Calculated properties

formula  space group  case  experiment  theory  remark  result
rhombohedral SnSi11  R3, No. 146  ε_biax = +4.5% in the (0001) plane  -  LDA  -  strain normal to the (0001) plane -1.445 %
monoclinic SnWO5  Cc, No. 9  under 2 GPa  -  PBEsol  -  calculated band gap 1.50 eV
orthorhombic CrAl2N3  Pmmn, No. 59  -  -  revPBE  not the ground state; doubtful: it includes the strain energy of another functional's geometry  formation energy -0.72 eV per atom
rhombohedral AsRuO3  R3m, No. 160  ε_biax = -0.8% in the (0001) plane  -  PET-MAD-S 1.6 (machine-learned potential)  -  energy relative to the unstrained cell 1.021 meV/atom; mean in-plane stress, positive in tension -1.513 GPa
chalcopyrite AgGaSe2  I-42d, No. 122  -  volume = 24.42 Å³/atom (diffraction)  PBE+D3  -  volume 24.9 Å³ per atom
tetragonal Cu2BaO2  I41/amd, No. 141  -  volume = 16.48 Å³/atom (diffraction)  MACE-MPA-0 (machine-learned potential)  -  volume 16.9 Å³ per atom
rock-salt AgCl  Fm-3m  -3% biaxial strain in the (111) plane  unstrained AgCl (Fm-3m): volume = 21.33 Å³/atom (diffraction)  MACE-MPA-0 (machine-learned potential)  -  volume 21.9 Å³ per atom
Hf2Mo2C3  R3m  +3% biaxial strain in the (11-20) plane, other dimensions held  -  PET-MAD-S 1.6 (machine-learned potential)  -  energy relative to the unstrained cell 34.16 meV/atom; mean in-plane stress, positive in tension 13.37 GPa
zinc-blende GaAs  F-43m  +1.5% biaxial strain in the (001) plane  -  bond-order (force field)  -  lowest optical phonon at the zone centre (negative if imaginary) 299.0 cm⁻¹
tetragonal ordered Sn0.2Ge0.8Se  I4/mmm, No. 139  -  -  MACE-MPA-0 (machine-learned potential)  -  formation energy -0.25 eV per atom
MoSeTe  P63mc  -  -  LDA  -  lowest optical phonon at the zone centre (negative if imaginary) 30.45 cm⁻¹
ordered Sn0.5Ge0.5S0.5Se1.5  -  two-dimensional (2D) nanosheet  -  HSE06  doubtful  ionization potential 6.31 eV
cubic YScIr4  F-43m, No. 216  -  -  PBEsol  -  formation energy -0.76 eV per atom
cubic Li2MgPb  Fm-3m, No. 225  -  volume = 19.49 Å³/atom (diffraction)  PBEsol  -  volume 19.4 Å³ per atom
In3Al3P5As  P3m1  -  -  MACE-MPA-0 (machine-learned potential)  -  elastic constant C44 30.39 GPa
monoclinic Pb3HfTi2O9  Cm, No. 8  -  -  LAK  doubtful  mean electron effective mass 0.97 electron masses
CrCoSeTe  P3m1  -  -  r2SCAN  doubtful: it includes the strain energy of another functional's geometry  formation energy -0.33 eV per atom
Rh3PtNi2Al6  P4mm  -0.75% biaxial strain in the (001) plane  -  r2SCAN+rVV10  -  density of states within about 0.4 eV of the Fermi level 0.358 states/eV per atom; energy relative to the unstrained cell 0.660 meV/atom; mean in-plane stress, positive in tension -0.956 GPa
cubic Li3WBr6  Fm-3m, No. 225  -  -  PBEsol  -  volume 26.5 Å³ per atom
ScCu2InO4  C2/m  -  -  LDA  -  lowest optical phonon at the zone centre (negative if imaginary) 61.36 cm⁻¹
GeAsSe  -  sheet, +3% biaxial strain in its plane  -  r2SCAN  without LO-TO splitting  highest zone-center phonon frequency 316 cm⁻¹
L12 PdCo3  -  cell parameters taken from PdCu3  -  EAM (force field)  -  lowest optical phonon at the zone centre (negative if imaginary) 154.8 cm⁻¹
tetragonal Ba2NbTiO6  P4/mmm, No. 123  +2.25% shear deformation between [100] and [001]  -  PBEsol  -  density of states within about 0.2 eV of the Fermi level 0.217 states/eV per atom; energy relative to the unstrained cell 2.069 meV/atom; shear stress 2.290 GPa
cubic Ti4PdPt3Sn4  P-43m, No. 215  -  -  LDA  -  volume 19.0 Å³ per atom